Relaxed structures from a DFT study of Cl on Se's site in Bi2Se3 (R-3m)

They can include metastable forms and reference structures, such as a clean host or a free molecule. Learned potentials proposed many of the starting structures, and made any amorphous part.

A periodic cell (Bi20ClSe29, charge +1), relaxed in r2SCAN+rVV10:
50
Lattice="-10.3616 3.5894 0 -4.1447 -4.7858 -9.76 -6.217 -5.9823 9.76" pbc="T T T"
Bi -8.271 -2.378 -7.86
Bi -12.393 -2.406 -7.777
Se -14.499 -3.584 -6.27
Se -10.382 -3.562 -6.288
Se -6.222 -3.569 -6.278
Se -12.42 0.022 -6.267
Se -16.594 -4.818 -3.486
Se -12.443 -4.792 -3.464
Se -8.302 -4.789 -3.477
Se -14.521 -1.219 -3.471
Se -10.364 -1.188 -3.483
Se -6.221 -1.209 -3.463
Bi -18.604 -5.963 -1.984
Bi -10.364 1.144 -1.989
Bi -14.489 -5.988 -1.899
Bi -10.358 -5.98 -1.925
Bi -6.234 -5.971 -1.928
Bi -12.45 -2.396 -1.911
Bi -8.281 -2.393 -1.911
Bi -4.137 -2.397 -1.929
Se -16.586 -7.172 0
Se -12.44 -7.189 -0.006
Se -8.294 -7.185 -0.004
Se -14.498 -3.585 0
Se -10.358 -3.588 -0.003
Se -6.218 -3.594 0
Se -12.423 0.011 -0.001
Se -8.275 0.01 0.001
Se -4.134 -0.005 -0.004
Bi -16.576 -4.787 1.924
Bi -12.437 -4.787 1.908
Bi -8.265 -4.788 1.907
Bi -14.483 -1.209 1.922
Bi -10.354 -1.202 1.925
Bi -6.228 -1.194 1.891
Bi -10.353 -8.325 1.987
Bi -2.111 -1.224 1.981
Se -14.495 -5.969 3.461
Se -10.353 -5.994 3.48
Se -6.195 -5.96 3.467
Se -12.413 -2.392 3.472
Se -8.273 -2.388 3.459
Se -4.122 -2.363 3.481
Se -8.293 -7.204 6.261
Se -14.494 -3.61 6.275
Se -10.332 -3.616 6.284
Se -6.218 -3.596 6.267
Bi -8.32 -4.772 7.774
Bi -12.441 -4.806 7.858
Cl -16.577 -2.393 9.756

A periodic cell (Bi20ClSe29, charge +1), relaxed in r2SCAN+rVV10:
50
Lattice="-10.3616 3.5894 0 -4.1447 -4.7858 -9.76 -6.217 -5.9823 9.76" pbc="T T T"
Bi -12.427 -2.391 -7.851
Bi -8.284 -2.365 -7.815
Se -14.494 -3.567 -6.268
Se -10.343 -3.573 -6.29
Se -6.189 -3.575 -6.26
Se -12.445 0.002 -6.278
Se -16.597 -4.791 -3.494
Se -12.434 -4.776 -3.504
Se -8.288 -4.81 -3.497
Se -10.362 -1.22 -3.481
Se -6.195 -1.188 -3.498
Cl -14.501 -1.188 -3.358
Bi -18.666 -6.011 -1.972
Bi -10.388 -6.002 -1.99
Bi -8.256 -2.382 -1.96
Bi -14.514 -5.976 -1.946
Bi -6.327 -6.046 -1.853
Bi -10.37 1.193 -1.938
Bi -12.333 -2.45 -1.849
Bi -4.14 -2.269 -1.845
Se -8.243 -7.15 -0.063
Se -10.407 -3.567 -0.063
Se -4.144 -0.041 -0.059
Se -16.568 -7.176 -0.009
Se -12.428 -7.177 -0.02
Se -14.51 -3.593 -0.004
Se -6.22 -3.591 -0.006
Se -12.433 0.003 0.003
Se -8.286 -0.005 -0.016
Bi -16.581 -4.804 1.923
Bi -12.428 -4.785 1.928
Bi -14.492 -1.192 1.921
Bi -10.355 -1.172 1.94
Bi -6.217 -1.2 1.932
Bi -2.051 -1.212 1.933
Bi -10.389 -8.401 1.95
Bi -8.252 -4.788 1.972
Se -14.506 -5.987 3.486
Se -10.353 -5.973 3.475
Se -6.223 -5.976 3.485
Se -12.429 -2.384 3.478
Se -8.28 -2.379 3.489
Se -4.129 -2.384 3.476
Se -14.53 -3.608 6.234
Se -10.368 -3.588 6.248
Se -6.215 -3.611 6.224
Se -8.306 -7.184 6.273
Bi -12.452 -4.758 7.791
Bi -8.282 -4.762 7.79
Se -6.214 -5.976 9.745

A periodic cell (Bi38ClSe56, charge +1), relaxed in r2SCAN+rVV10:
95
Lattice="-4.1447 9.5717 -9.76 -14.5063 3.5894 0 -4.1447 11.9646 9.76" pbc="T T T"
Se -18.645 13.166 -9.75
Bi -16.598 11.956 -7.834
Bi -12.419 11.967 -7.831
Bi -8.286 11.955 -7.823
Se -4.141 7.191 -6.259
Se -14.505 10.762 -6.261
Se -10.356 10.769 -6.264
Se -6.205 10.772 -6.259
Se -16.576 14.355 -6.257
Se -12.444 14.358 -6.262
Se -8.286 14.357 -6.249
Se -10.362 5.977 -3.496
Se -6.224 5.988 -3.469
Se -16.563 9.577 -3.465
Se -12.436 9.576 -3.508
Se -8.284 9.562 -3.468
Se -14.497 13.153 -3.465
Se -10.336 13.172 -3.499
Se -6.2 13.18 -3.47
Se -16.584 16.768 -3.466
Se -12.434 16.755 -3.486
Se -8.297 16.77 -3.499
Cl -4.135 9.58 -3.338
Bi -8.298 4.753 -1.953
Bi -10.392 8.382 -1.954
Bi -6.234 15.59 -1.952
Bi -12.428 4.785 -1.93
Bi -4.14 4.792 -1.922
Bi -14.492 8.343 -1.948
Bi -12.388 11.98 -1.95
Bi -8.276 11.971 -1.921
Bi -14.496 15.566 -1.92
Bi -10.355 15.564 -1.926
Bi -12.425 19.146 -1.926
Bi -16.545 19.183 -1.946
Bi -8.286 19.159 -1.929
Bi -6.322 8.314 -1.826
Bi -16.464 11.91 -1.825
Bi -18.641 15.69 -1.827
Se -10.354 3.599 0.01
Se -6.215 3.593 0.013
Se -2.063 3.595 0.008
Se -12.425 7.186 0.003
Se -8.246 7.205 -0.043
Se -4.143 7.181 0.017
Se -14.541 10.795 -0.045
Se -10.359 10.769 0.002
Se -6.218 10.772 0.017
Se -16.578 14.36 0.013
Se -12.429 14.357 0
Se -8.283 14.368 0.004
Se -18.648 17.907 -0.044
Se -14.508 17.952 0.004
Se -10.36 17.95 0.005
Se -20.718 21.54 0.007
Se -16.577 21.54 0.006
Se -12.43 21.544 0.007
Bi -14.521 5.988 1.93
Bi -8.278 9.597 1.95
Bi -10.366 13.171 1.925
Bi -12.427 16.76 1.932
Bi -8.292 16.754 1.941
Bi -14.503 20.339 1.937
Bi -10.362 20.342 1.946
Bi -10.402 5.945 1.965
Bi -6.202 5.976 1.96
Bi -16.59 9.569 1.957
Bi -12.403 9.553 1.965
Bi -4.142 9.574 1.951
Bi -14.504 13.178 1.958
Bi -6.228 13.162 1.958
Bi -16.564 16.746 1.96
Bi -18.649 20.379 1.974
Se -14.501 8.381 3.495
Se -10.372 8.376 3.501
Se -6.224 8.38 3.504
Se -16.575 11.97 3.503
Se -12.429 11.963 3.491
Se -8.292 11.973 3.505
Se -18.65 15.56 3.503
Se -14.5 15.559 3.509
Se -10.362 15.559 3.494
Se -6.214 15.564 3.501
Se -16.579 19.148 3.499
Se -12.432 19.144 3.498
Se -14.499 10.783 6.267
Se -10.342 10.786 6.263
Se -6.215 10.774 6.275
Se -12.428 14.345 6.26
Se -16.575 14.362 6.272
Se -8.282 14.367 6.274
Se -18.646 17.934 6.26
Bi -14.504 13.163 7.829
Bi -10.348 13.172 7.836
Bi -6.216 13.166 7.83

A periodic cell (Bi20ClSe29, charge +1), relaxed in HSE06:
50
Lattice="-10.3616 3.5894 0 -4.1447 -4.7858 -9.76 -6.217 -5.9823 9.76" pbc="T T T"
Bi -12.423 -2.392 -7.87
Bi -8.284 -2.356 -7.838
Se -14.489 -3.579 -6.33
Se -10.335 -3.572 -6.342
Se -6.193 -3.562 -6.323
Se -12.434 0.007 -6.346
Se -6.206 -1.176 -3.451
Se -16.605 -4.804 -3.438
Se -12.436 -4.789 -3.449
Se -8.302 -4.811 -3.438
Se -10.355 -1.218 -3.424
Cl -14.501 -1.191 -3.304
Bi -18.672 -6.012 -1.951
Bi -10.393 -6 -1.969
Bi -14.517 -5.978 -1.923
Bi -8.257 -2.379 -1.94
Bi -10.367 1.198 -1.919
Bi -6.343 -6.053 -1.832
Bi -12.32 -2.461 -1.828
Bi -4.147 -2.253 -1.832
Se -8.237 -7.146 -0.065
Se -10.415 -3.562 -0.067
Se -4.145 -0.047 -0.062
Se -16.569 -7.176 -0.007
Se -12.428 -7.177 -0.022
Se -14.51 -3.594 -0.005
Se -6.221 -3.592 -0.007
Se -12.433 0.003 0.004
Se -8.288 -0.003 -0.015
Bi -10.389 -8.402 1.933
Bi -16.57 -4.806 1.901
Bi -12.429 -4.791 1.906
Bi -14.492 -1.196 1.903
Bi -10.348 -1.179 1.922
Bi -6.221 -1.206 1.915
Bi -2.042 -1.213 1.92
Bi -8.248 -4.786 1.955
Se -14.505 -5.994 3.442
Se -10.351 -5.971 3.423
Se -6.231 -5.974 3.437
Se -12.426 -2.388 3.426
Se -8.277 -2.384 3.448
Se -4.127 -2.38 3.425
Se -8.302 -7.174 6.328
Se -14.529 -3.607 6.28
Se -10.372 -3.588 6.3
Se -6.215 -3.606 6.271
Bi -12.456 -4.756 7.81
Bi -8.282 -4.755 7.809
Se -6.213 -5.977 9.748

A periodic cell (Bi20ClSe29, net moment 1 μB), relaxed in HSE06:
50
Lattice="-10.3616 3.5894 0 -4.1447 -4.7858 -9.76 -6.217 -5.9823 9.76" pbc="T T T"
Bi -12.423 -2.394 -7.883
Bi -8.281 -2.37 -7.844
Se -14.494 -3.57 -6.332
Se -10.345 -3.578 -6.348
Se -6.186 -3.573 -6.329
Se -12.434 0.003 -6.34
Se -16.602 -4.79 -3.432
Se -12.429 -4.782 -3.444
Se -8.287 -4.809 -3.436
Se -10.347 -1.222 -3.427
Se -6.198 -1.183 -3.443
Cl -14.489 -1.198 -3.305
Bi -10.387 -6.003 -1.964
Bi -18.675 -6.007 -1.946
Bi -14.517 -5.973 -1.92
Bi -8.255 -2.383 -1.934
Bi -10.371 1.195 -1.912
Bi -6.334 -6.045 -1.827
Bi -12.314 -2.459 -1.819
Bi -4.148 -2.261 -1.821
Se -8.245 -7.153 -0.063
Se -10.4 -3.569 -0.063
Se -4.151 -0.035 -0.062
Se -16.567 -7.174 -0.011
Se -12.428 -7.177 -0.022
Se -14.502 -3.585 -0.004
Se -6.221 -3.596 0.002
Se -12.441 -0.002 0.005
Se -8.29 -0.002 -0.017
Bi -10.378 -8.396 1.918
Bi -16.575 -4.807 1.895
Bi -12.427 -4.791 1.902
Bi -14.492 -1.194 1.906
Bi -10.351 -1.175 1.917
Bi -6.219 -1.202 1.909
Bi -2.046 -1.209 1.908
Bi -8.255 -4.789 1.953
Se -14.502 -5.988 3.425
Se -10.355 -5.976 3.425
Se -6.234 -5.977 3.43
Se -12.428 -2.388 3.422
Se -8.286 -2.379 3.436
Se -4.133 -2.374 3.418
Se -8.312 -7.181 6.336
Se -14.537 -3.607 6.291
Se -10.372 -3.582 6.305
Se -6.219 -3.608 6.282
Bi -12.456 -4.755 7.814
Bi -8.29 -4.757 7.818
Se -6.217 -5.978 9.743

A periodic cell (Bi20ClSe29, charge +1), relaxed in DD-RSH-CAM:
50
Lattice="-10.3616 3.5894 0 -4.1447 -4.7858 -9.76 -6.217 -5.9823 9.76" pbc="T T T"
Bi -12.423 -2.392 -7.864
Bi -8.283 -2.358 -7.832
Se -14.489 -3.578 -6.315
Se -10.334 -3.571 -6.325
Se -6.192 -3.561 -6.306
Se -12.434 0.008 -6.329
Se -16.605 -4.803 -3.453
Se -12.436 -4.787 -3.465
Se -8.3 -4.814 -3.453
Se -6.203 -1.178 -3.467
Se -10.358 -1.22 -3.439
Cl -14.501 -1.192 -3.315
Bi -18.672 -6.012 -1.957
Bi -10.393 -6 -1.975
Bi -14.517 -5.978 -1.929
Bi -8.257 -2.379 -1.947
Bi -10.368 1.198 -1.925
Bi -6.336 -6.05 -1.838
Bi -12.327 -2.457 -1.835
Bi -4.147 -2.26 -1.837
Se -8.237 -7.146 -0.068
Se -10.415 -3.562 -0.07
Se -4.145 -0.048 -0.064
Se -16.568 -7.177 -0.007
Se -12.427 -7.177 -0.022
Se -14.51 -3.595 -0.003
Se -6.223 -3.591 -0.005
Se -12.433 0.004 0.005
Se -8.287 -0.003 -0.016
Bi -10.388 -8.401 1.939
Bi -16.57 -4.805 1.907
Bi -12.429 -4.791 1.912
Bi -14.492 -1.196 1.909
Bi -10.348 -1.179 1.927
Bi -6.22 -1.205 1.92
Bi -2.042 -1.211 1.926
Bi -8.249 -4.785 1.96
Se -10.351 -5.97 3.44
Se -12.425 -2.387 3.443
Se -4.126 -2.379 3.442
Se -14.505 -5.992 3.457
Se -6.231 -5.973 3.453
Se -8.276 -2.383 3.464
Se -8.304 -7.177 6.312
Se -14.53 -3.609 6.264
Se -10.372 -3.589 6.283
Se -6.214 -3.607 6.254
Bi -12.456 -4.756 7.804
Bi -8.282 -4.756 7.803
Se -6.213 -5.976 9.748

A periodic cell (Bi20ClSe29, net moment 1 μB), relaxed in DD-RSH-CAM:
50
Lattice="-10.3616 3.5894 0 -4.1447 -4.7858 -9.76 -6.217 -5.9823 9.76" pbc="T T T"
Bi -12.423 -2.393 -7.876
Bi -8.28 -2.372 -7.837
Se -14.493 -3.569 -6.318
Se -10.344 -3.577 -6.332
Se -6.185 -3.573 -6.312
Se -12.432 0.005 -6.324
Se -12.43 -4.78 -3.458
Se -8.285 -4.812 -3.451
Se -6.195 -1.184 -3.459
Se -16.603 -4.789 -3.447
Se -10.349 -1.224 -3.443
Cl -14.489 -1.199 -3.317
Bi -18.674 -6.007 -1.952
Bi -10.387 -6.003 -1.97
Bi -14.517 -5.972 -1.927
Bi -8.254 -2.384 -1.941
Bi -10.372 1.195 -1.919
Bi -6.326 -6.041 -1.834
Bi -12.32 -2.455 -1.827
Bi -4.147 -2.269 -1.828
Se -8.245 -7.152 -0.066
Se -10.4 -3.568 -0.066
Se -4.152 -0.035 -0.064
Se -16.567 -7.174 -0.011
Se -12.429 -7.177 -0.022
Se -14.501 -3.586 -0.003
Se -6.222 -3.596 0.004
Se -12.44 -0.001 0.006
Se -8.291 -0.002 -0.017
Bi -10.377 -8.395 1.924
Bi -16.575 -4.806 1.901
Bi -12.427 -4.791 1.908
Bi -14.492 -1.194 1.912
Bi -10.351 -1.175 1.922
Bi -6.218 -1.201 1.914
Bi -2.047 -1.208 1.915
Bi -8.256 -4.788 1.959
Se -14.502 -5.986 3.44
Se -10.355 -5.975 3.443
Se -6.234 -5.976 3.446
Se -12.428 -2.387 3.438
Se -4.133 -2.373 3.434
Se -8.287 -2.378 3.452
Se -8.315 -7.184 6.32
Se -14.539 -3.609 6.275
Se -10.373 -3.583 6.288
Se -6.22 -3.609 6.266
Bi -12.456 -4.755 7.808
Bi -8.29 -4.758 7.811
Se -6.217 -5.978 9.743
